According to r²SCAN+rVV10, MoNbReS₈W (Pmm2, No. 25) has a DOS near EF (about ±0.4 eV) of 0.333 states/eV per atom.

At the HSE06@PBE level, anatase HfO2 (I41/amd) shows a calculated lowest direct band-gap energy E_dir of 6.510 eV. In the lab, HfO2 (monoclinic, P21/c) shows a smallest direct gap of 5.61 eV (powder, 300 K, diffuse reflectance).

According to DFT (PBE), Fe₅Ho₉Si₈ (Immm, No. 71) has a lattice parameter a of 4.115 Å, a b of 8.916 Å and a unit-cell parameter c of 22.25 Å.

According to SevenNet-l3i5 (machine-learned potential), Ga2AlAsSb2 (P3m1) has a Hill shear modulus of 20.08 GPa, an isotropic Young's modulus in the Voigt–Reuss–Hill (VRH) scheme of 52.00 GPa, an elastic stiffness coefficient c11 of 68.20 GPa, an elastic stiffness coefficient c12 of 27.25 GPa, an elastic stiffness coefficient c13 of 27.22 GPa and an elastic stiffness coefficient c33 of 81.43 GPa.

At the PET-OMat-S (machine-learned potential) level, C₆Ta₅Zr (P-3m1, No. 164) (-1% uniaxial strain along [11-20]) shows an E_strained − E_unstrained of 1.512 meV atom⁻¹ and a σ (uniaxial, tension positive) of -4.240 GPa.

According to BLYP, ordered PtGe₀.₅Si₀.₅ (Pmma, No. 51) has a DOS near EF (about ±0.2 eV) of 0.182 states/eV per atom.

At the rVV10 level, face-centered cubic elemental silver (remark: doubtful) shows a DOS near EF (about ±0.2 eV) of 0.279 states/eV per atom.

According to DFT (PBEsol), tritungsten carbide (Pnma, No. 62) has a DOS near EF (about ±0.4 eV) of 0.435 states/eV per atom.

According to DFT (PBE), InO₃Sc (R3c, No. 161) (+0.5% biaxial strain in the (10-10) plane) has a calculated lowest direct band-gap energy E_dir of 2.899 eV.

According to PET-OMat-S (machine-learned potential), Sn2GeSi5 (R3m) has an atomic volume of 24.4 Å³/atom.

At the DFT (PBE) level, CoPd (P3m1, No. 156) (-2.4% uniaxial strain along [0001]) shows a DOS near EF (about ±0.2 eV) of 1.014 states/eV per atom, a DOS spin polarization near EF of -71.10 %, a largest single-site spin moment (m_max) of 2.040 μB, an E_strained − E_unstrained of 5.973 meV atom⁻¹ and a σ (uniaxial, tension positive) of -6.216 GPa. In the lab, unstrained Co0.5Pd0.5 (alloy, Fm-3m) shows an ordered moment of 1.97 μB (for Co, magnetic diffuse neutron scattering).

At the rev-vdW-DF2 level, Br₂MnS₂Ti (Pmm2, No. 25) shows a ρ of 4.146 g/cm3, a mean nearest-neighbor separation of 2.472 Å, a lattice parameter a of 3.537 Å, a b of 4.843 Å, a unit-cell parameter c of 7.639 Å and a mean first-shell distance at the S site of 2.422 Å.

At the DFT (PBEsol) level, Ta2Si (I4/mcm) (+0.5% biaxial strain in the (001) plane) shows a lattice parameter a of 6.174 Å, a unit-cell parameter c of 5.024 Å, a ρ of 13.53 g/cm3, a mean nearest-neighbor separation of 2.591 Å, a min. Si–1NN distance of 2.512 Å and a distance from silicon to the furthest atom in its first coordination sphere of 2.630 Å. Experiment gives unstrained Ta2Si (C16, I4/mcm) a density of 13.5 g/cm³. Experiment gives unstrained Ta2Si (tetragonal, I4/mcm) a = 6.157 Å.

According to MACE-MPA-0 (machine-learned potential), GeOTi₂ (Cmmm, No. 65) (remark: doubtful: it relaxed to a cell whose proportions differ from the given one's by over 8%) has a lowest ω_opt(Γ) (< 0 if imaginary) of -85.34 cm-1.

At the TPSS level, Hf₂N₃V (C2/m, No. 12) shows a DOS near EF (about ±0.4 eV) of 0.517 states/eV per atom.

According to HSE06@PBE, lithium barium fluoride (Pm-3m, No. 221) has a calculated band-gap energy of 8.90 eV. Experimentally, it has a band gap of 9.8 eV.